DFT results

PtInF$_6$ (#2), neutral Li in an interstitial position (Li$_{\mathrm{i}}$), 32-atom supercell
functional: r2SCAN meta-GGA
density of states within about 0.4 eV of the Fermi level: 0.324 states/eV per atom

CaCu$_4$In$_8$ (#12), neutral vacant In site (Va$_{\mathrm{In}}$) (site 4 of 4), supercell size: 26 atoms, reference: pure elements
functional: r2SCAN meta-GGA
formation energy: -0.11 eV

(100) B$_5$P$_2$AsSb$_2$ surface (#5), 15.3 Å thick
functional: HSE06 hybrid DFT
calculated band gap: 0.84 eV

V12SnGe3 (Pmmm), As substituting for Ge (site 2 of 2), 1 in 6
functional: OFR2
remark: doubtful: it includes the strain energy of another functional's geometry
substitution energy: -0.52 eV

Al2Si2O7 (P21/c), neutral O vacancy (site 3 of 4), 44-atom cell, from the pure elements
functional: DFT-LDA
remark: doubtful: it includes the strain energy of another functional's geometry
formation energy: 5.71 eV

(101) Ti$_3$Sb surface (#140), 9.3 Å thick
functional: PET-OMAD-S (machine-learned potential)
surface energy: 1.55 J/m²

Na$_5$LaW$_4$O$_{16}$ (#88), substitutional Cd on the Na site (Cd$_{\mathrm{Na}}$) (6-fold site), site fraction 1/10
functional: r2SCAN meta-GGA
calculated widest gap near the Fermi level: 3.727 eV
calculated gap between filled and empty levels: 0.605 eV

SrMg6La5 (Immm)
functional: PET-MAD-S 1.6 (machine-learned potential)
bulk modulus: 30 GPa

Cu$_3$AsTe$_4$ (#31)
functional: r2SCAN meta-GGA
volume: 26.4 Å³ per atom

WVS2Se2 (#1), neutral Se vacancy defect (Va(Se)) (site 2 of 4), 24-atom supercell
functional: vdW-DF-cx
density of states within about 0.4 eV of the Fermi level: 0.476 states/eV per atom

Rb$_2$TiSb$_2$ (#72)
functional: GGA-PBEsol
calculated band gap: 0.25 eV

ordered CoTeCl$_{0.5}$Br$_{0.5}$ (#25), neutral vacant Te site (Va$_{\mathrm{Te}}$) (site 2 of 2), 24-atom supercell
functional: r2SCAN+rVV10
remark: doubtful
density of states within about 0.4 eV of the Fermi level: 0.386 states/eV per atom

Ba2SrCaS4 (Cmmm)
functional: GGA-PBEsol
remark: doubtful
mean electron effective mass: 0.42 electron masses

Ru$_9$Ir$_7$ (#156)
functional: SevenNet-0 (machine-learned potential)
shear modulus (Hill average): 49.10 GPa
Young's modulus (Hill average): 139.9 GPa
elastic constant C11: 369.8 GPa
elastic constant C12: 286.0 GPa
elastic constant C13: 263.4 GPa
elastic constant C33: 403.1 GPa

BaSbSe$_2$F (#14), two-dimensional structure, 2-layer-thick film
functional: r2SCAN+D3(BJ)
cleavage energy: 0.34 J/m²

HfSnO4 (Pmmm), neutral Sn vacancy (site 2 of 2), 24-atom cell
functional: r2SCAN meta-GGA
remark: doubtful: the moment doesn't fit the electron count, so bands are partly filled on this k-mesh
net spin moment of the cell: 2.856 μB
largest spin moment on one atom: 0.476 μB

SrZr$_2$Pt$_2$ (#139)
functional: OFR2
density of states within about 0.4 eV of the Fermi level: 0.577 states/eV per atom

CoI$_3$ (#148)
functional: r2SCAN+rVV10
calculated band gap: 0.98 eV

AlBNP (#26), substitutional C on the N site (C$_{\mathrm{N}}$), site fraction 1/8
functional: r2SCAN+D3(BJ)
substitution energy: 2.70 eV

ilmenite LiNbO$_3$, substitutional Fe on the Li site (Fe$_{\mathrm{Li}}$), site fraction 1/8
functional: HSE06 hybrid DFT
remark: doubtful: the run may have ended in a false, metastable or unconverged electronic or spin state
calculated widest gap near the Fermi level: 2.068 eV
calculated gap between filled and empty levels: 0.000 eV
measured: undoped LiNbO3 (R3c): optical gap = 3.91 eV (UV absorption edge at an absorption coefficient of 20 cm-1)

YbBr$_2$ (#60)
functional: r2SCAN meta-GGA
volume: 32.6 Å³ per atom
measured: YbBr2 (Pnnm): volume = 33.46 Å³/atom (diffraction)

NaAg$_3$Al$_2$B$_2$S$_8$ (#5)
functional: HSE06 hybrid DFT
remark: doubtful: it includes the strain energy of another functional's geometry
energy of mixing from Ag2AlBS4 and Na2AlBS4 in the I-4 structure: 15.55 meV/atom

FeP$_4$, (110) slab, t ≈ 9 Å, outermost P atoms replaced with As
functional: GGA-PBEsol
electron affinity: 4.42 eV

(100) TlSe-type In$_{0.5}$Ga$_{0.5}$Se surface, 8.1 Å thick
functional: TM
density of states within about 0.2 eV of the Fermi level: 0.135 states/eV per atom

YScAl2N4 (R3m), (11-20) surface, 4.7 Å film
functional: GGA-PBEsol
remark: doubtful: the cell isn't fully relaxed
electron affinity: 2.65 eV

Ni$_2$SiO$_4$ spinel, substitutional Se on the O site (Se$_{\mathrm{O}}$), site fraction 1/16
functional: r2SCAN+rVV10
net spin moment of the cell: 16 μB
largest spin moment on one atom: 1.701 μB

Sc$_5$S$_2$ (#15)
functional: HSE12s
calculated band gap: 0.00 eV

SrAlNbO5 (C2/c), Ti substituting for Nb, 1 in 4
functional: r2SCAN meta-GGA
lattice constant a: 6.859 Å
lattice constant b: 9.116 Å
lattice constant c: 7.430 Å
mean distance from the doped site to its 6 nearest neighbours: 1.953 Å
change in volume per atom: -0.480 %

(110) SrPtIn$_4$ surface (#63), 8.8 Å thick
functional: r2SCAN meta-GGA
work function: 3.44 eV

NbOBr$_3$ (#113), substitutional Se on the Br site (Se$_{\mathrm{Br}}$) (1-fold site), site fraction 1/24
functional: GGA-PBEsol
net spin moment of the cell: 1 μB
largest spin moment on one atom: 0.914 μB

Te$_2$SeO$_7$, substitutional vanadium on the Te site in a sheet, site fraction 1/8
functional: r2SCAN meta-GGA
substitution energy: -3.88 eV

Ba2LaZrO6 (C2/m), neutral O vacancy (3-fold site), 30-atom cell
functional: r2SCAN meta-GGA
largest shift of a host atom: 0.264 Å